monoclinic Ca2CrNbO6 (P21/c) was studied in r2SCAN+U, where its atomic volume equals 12 Å³/atom.

monoclinic K3TaSe6 (C2) (treated as non-magnetic) was studied in DFT (r2SCAN), where its atomic volume equals 33 Å³/atom.

orthorhombic LiPb2O2Cl (Cmc21) was studied in r2SCAN+rVV10, where its atomic volume equals 21 Å³/atom.

Within DFT-PBE, cubic TiSnO3 (Pm-3m) is found to have an atomic volume of 12 Å³/atom.

Within DFT (r2SCAN), rhombohedral Ni3Fe2Te2O12 (R3) is found to have an atomic volume of 10 Å³/atom.

L12 Co3Pt was studied in DFT (r2SCAN), where its atomic volume equals 12 Å³/atom.

Within r2SCAN+rVV10, Tl2Ag2HfSe4 (C2/m) is found to have an atomic volume of 25 Å³/atom.

Within r2SCAN+U, monoclinic FeNbBr6 (C2) is found to have an atomic volume of 31 Å³/atom.

RbAgHgF6 (F-43m) was studied in DFT (r2SCAN), where its atomic volume equals 18 Å³/atom.

Within r2SCAN+rVV10, BaMgGa3 (I-4m2) is found to have an atomic volume of 23 Å³/atom.

CsTcH8 (P21) was studied in DFT (r2SCAN), where its atomic volume equals 14 Å³/atom.

Within r2SCAN+rVV10, rhombohedral Pt2RhTe4 (R-3m) is found to have an atomic volume of 23 Å³/atom.

monoclinic Ca2Zr3O8 (P21) was studied in DFT (r2SCAN), where its atomic volume equals 13 Å³/atom.

orthorhombic Tb2CuAuZn2 (Pmc21) was studied in DFT-PBE, where its atomic volume equals 20 Å³/atom.

tetragonal LiCuSe (P4/nmm) was studied in hybrid DFT (HSE06), where its atomic volume equals 16 Å³/atom.

monoclinic Ba2ZnO2I2 (C2/m) was studied in DFT (r2SCAN), where its atomic volume equals 28 Å³/atom.

When YAu (Pm-3m) is measured, the volume is 22.54 Å³/atom (diffraction). Within DFT-PBE, orthorhombic YAu (Cmcm) is found to have an atomic volume of 24 Å³/atom.

hexagonal GdNi2Ir3 (P6/mmm) was studied in DFT (r2SCAN), where its atomic volume equals 16 Å³/atom.

Experimentally, TaB2 (P6/mmm) has a volume of 8.93 Å³/atom (diffraction). hexagonal TaB2 (tantalum diboride) (P-6m2) was studied in DFT (r2SCAN), where its atomic volume equals 10 Å³/atom.

Within DFT (r2SCAN), TiCoNi2 (P63/mmc) is found to have an atomic volume of 11 Å³/atom.

orthorhombic MnTaAsO2 (Cmcm) was studied in DFT (r2SCAN), where its atomic volume equals 16 Å³/atom.

Within r2SCAN+U, orthorhombic MnThO3 (Pnma) is found to have an atomic volume of 13 Å³/atom.

trigonal CuCrZr2Se4 (P-3m1) was studied in r2SCAN+rVV10, where its atomic volume equals 19 Å³/atom.

CuZn2AlTe4 (I-4) was studied in DFT (r2SCAN), where its atomic volume equals 28 Å³/atom.

CoPd3 (Pm-3m) was studied in DFT (r2SCAN), where its atomic volume equals 14 Å³/atom.

Measurements on ZrO2 (P21/c) find a volume of 11.74 Å³/atom (diffraction). monoclinic zirconium oxide (P21/c) was studied in r2SCANh, where its atomic volume equals 12 Å³/atom.

Within DFT (r2SCAN), Ag2LaLuS4 (P21) is found to have an atomic volume of 24 Å³/atom.

monoclinic SbBO3 (Pc) was studied in rev-vdW-DF2, where its atomic volume equals 14 Å³/atom.

Within DFT (r2SCAN), Mg3TeS2 (P61) is found to have an atomic volume of 26 Å³/atom.

Within r2SCAN+U, Sr2CoSi2O7 (C2/c) is found to have an atomic volume of 14 Å³/atom.

Within r2SCAN+rVV10, AlRhO2(OH)2 (Pm) is found to have an atomic volume of 8 Å³/atom.

trigonal Cs2NaRuCl6 (P-3m1) was studied in DFT (r2SCAN), where its atomic volume equals 30 Å³/atom.